DFT results

Task: estimate the r2SCAN result for Sr4PdTi3O12 (space group P-1, No. 2).
Answer: mean Bader atomic volume of strontium 15.4 Å³, mean Bader atomic volume of palladium 10.3 Å³, mean Bader atomic volume of titanium 6.7 Å³ and mean Bader atomic volume of oxygen 12.2 Å³

Q: What does r2SCAN give for PbZrO3 (space group Cm, No. 8)?
A: The hole eff. mass (b direction) is 0.52 m0, the effective hole mass along the crystallographic c axis is 0.90 m0 and the effective hole mass parallel to a is 1.1 m0.

Q: What does r2SCAN give for SrNi6Cu6 (space group Immm)?
A: The mean Bader atomic volume of strontium is 15.6 Å³, the mean Bader atomic volume of nickel is 12.4 Å³ and the mean Bader atomic volume of copper is 12.3 Å³.

Task: estimate the r2SCAN result for BaMgIrGa2 (space group P4/mmm, No. 123).
Answer: Ir–Ga nearest-neighbor distance 2.43 Å, Mg–Ir nearest-neighbor distance 2.52 Å and Ba–Mg nearest-neighbor distance 3.43 Å

Task: estimate the r2SCAN result for Ti2V2W3 (space group R-3m, No. 166).
Answer: average imaginary part of the interband relative permittivity (800–2500 nm) 46

Q: What does r2SCAN give for LaPt2Zn5 (space group Immm, No. 71)?
A: The small-sphere absorption in water over the 400–700 nm range is 22 μm²/μm³ and the small-sphere absorption in water over the 700–1350 nm range is 3.2 μm²/μm³.

Q: What does r2SCAN+U+rVV10 give for RbCrH2F6 (space group C2/c, No. 15)?
A: The mean atomic volume is 13.1 Å³ per atom.

Task: estimate the r2SCAN result for cotunnite-type CaH2 (space group Pnma, No. 62).
Answer: B/G ratio 1.38, speed of sound (longitudinal) 6.97 km/s, transverse sound velocity 4.23 km/s, average speed of sound 4.68 km/s, Debye temperature TD 612 K and glass limit of κ_lat 1.7 W/(m K)

Task: estimate the r2SCAN+rVV10 result for C12H9EuN2O8 (space group Cc, No. 9).
Answer: magnetization M 0.19 μ_B/atom

Q: What does r2SCAN give for NdPuZn2Sb2O2 (space group P4mm, No. 99) (remark: 4f levels left out)?
A: The calculated direct gap Eg^dir is 0.35 eV.

Task: estimate the r2SCAN + SOC result for CdCo2Se4 (space group Fd-3m).
Answer: r2SCAN-calculated gap including spin-orbit effects 0.31 eV

Q: What does r2SCAN give for the 119Sn nuclear gamma resonance (NGR) spectrum of AgAu3Sn2 (space group Cmcm, No. 63)?
A: The Sn Mössbauer isomer shift with respect to CaSnO3 or SnO2 is 2.22 mm/s, the electric quadrupole splitting at the tin nucleus is 0.18 mm/s, the Vzz(Sn) is -1.96 ×10²¹ V/m² and the asymmetry parameter of the electric field gradient at Sn is 0.90.

Q: What does r2SCAN+rVV10 give for NdSe2 (space group P21/c)?
A: The mean atomic volume is 24.8 Å³ per atom.

Q: What does r2SCAN give for Ba8Rh3Ag2 (space group C2/m, No. 12)?
A: The partial DOS of Ba 5d states at EF per eV and Ba atom is 0.52, the partial DOS of Rh 4d states at EF per eV and Rh atom is 0.13 and the partial DOS of Ag 4d states at EF per eV and Ag atom is 0.009.

Q: What does r2SCAN+rVV10 give for Ba2TeS (space group R-3m)?
A: The E_above_hull is 31 meV per atom, the cohesive energy of the solid is 4.76 eV atom⁻¹, the density is 4.80 g cm⁻³ and the formation energy with SOC is -2.247 eV atom⁻¹.

Task: estimate the r2SCAN result for MgZn3 (space group P63/mmc, No. 194).
Answer: imaginary part of the interband dielectric function at 3 eV 17 and imaginary part of the interband dielectric function at 5 eV 2.2

Q: What does r2SCAN+rVV10 shifted to the HSE06 gap give for C14H19N2O2 (space group Cc, No. 9)?
A: The refractive index n (λ → ∞) is 1.67, the ion-clamped dielectric constant is 2.79, the RI at 589 nm is 1.70, the birefringence Δn at long wavelengths is 0.251, the 589 nm birefringence is 0.284 and the reciprocal dispersive power is 28.

Task: estimate the r2SCAN result for HfOsBe4 (space group F-43m, No. 216).
Answer: E_above_hull 0.0 meV per atom, cohesive energy of the solid 5.47 eV atom⁻¹, density 10.31 g cm⁻³ and formation energy with SOC -0.525 eV atom⁻¹

Task: estimate the r2SCAN result for BaCo12B6 (space group R-3m, No. 166).
Answer: absolute value of the nuclear quadrupole coupling constant of boron 0.658 MHz and highest NQR transition frequency for B 0.340 MHz

Q: What does r2SCAN give for Sc5IrAg4 (space group P4/mmm, No. 123)?
A: The average QTAIM charge of Sc is 1.57 e, the average QTAIM charge of Ir is -1.99 e and the average QTAIM charge of Ag is -1.46 e.

Q: What does r2SCAN give for Li2S2 (space group P42/mnm)?
A: The absolute value of the nuclear quadrupole coupling constant of sulfur is 47.5 MHz and the highest NQR transition frequency for S is 23.8 MHz.

Q: What does r2SCAN give for GdTc2P2 (space group I4/mmm, No. 139)?
A: The partial DOS of Gd 5d states at EF per eV and Gd atom is 0.44, the partial DOS of Gd 4f states at EF per eV and Gd atom is 0.050, the partial DOS of Tc 4d states at EF per eV and Tc atom is 0.91 and the partial DOS of P 3p states at EF per eV and P atom is 0.092.

Q: What does r2SCAN give for RbC3O3N7 (space group Pca21, No. 29)?
A: The mean atomic volume is 13.6 Å³ per atom.
In the lab, it shows a volume of 13.39 Å³/atom (153 K, diffraction).

Q: What does r2SCAN give for ZrIrSn (space group P-62c, No. 190)?
A: The Zr 4d electron count per atom (filled states) is 3.0, the normalized first moment of the occupied Zr 4d projected density of states about EF is -2.67 eV, the Ir 5d electron count per atom (filled states) is 8.1, the normalized first moment of the occupied Ir 5d projected density of states about EF is -3.09 eV, the Sn 5s electron count per atom (filled states) is 1.3 and the normalized first moment of the occupied Sn 5s projected density of states about EF is -8.51 eV.

Q: What does r2SCAN+rVV10 give for La8Sb4Te3 (space group C2/m)?
A: The average QTAIM charge of La is 1.41 e, the average QTAIM charge of Sb is -1.72 e and the average QTAIM charge of Te is -1.46 e.

Q: What does r2SCAN give for orthorhombic perovskite NaOsO3?
A: The electron effective mass along the b axis is 0.52 m0, the electron effective mass along [100] is 0.53 m0 and the electron m* (∥ c) is 0.55 m0.

Task: estimate the r2SCAN+U result for K3NpF6 (space group P21/c, No. 14).
Answer: calculated bandgap 1.84 eV

Q: What does r2SCAN give for NdIr2Ge2 (space group P4/nmm, No. 129)?
A: The reflectance at a wavelength of 450 nm is 42 %, the reflectance at a wavelength of 550 nm is 50 %, the reflectance at a wavelength of 633 nm is 52 % and the reflectance at a wavelength of 650 nm is 52 %.

Task: estimate the r2SCAN+rVV10 result for PON9 (space group P21/c, No. 14).
Answer: effective mass of electrons at an angle of 2° to the crystallographic a axis 2.3 m0, electron effective mass along the b axis 9.1 m0 and electron effective mass along a direction 2° from the reciprocal axis c* 11 m0

Q: What does r2SCAN give for Rh5Ga2As (space group Pbam, No. 55)?
A: The imaginary part of the interband dielectric function at 3 eV is 12 and the imaginary part of the interband dielectric function at 5 eV is 8.6.

Q: What does r2SCAN+rVV10 give for C6H11N3O3 (space group P21)?
A: The N 2p electron count per atom (filled states) is 3.6 and the N 2p-band center vs. VBM (occupied states) is -5.05 eV.

Task: estimate the r2SCAN result for Y2VPt3Ge4 (space group P-4m2, No. 115).
Answer: magnetization M 0.00 μ_B/atom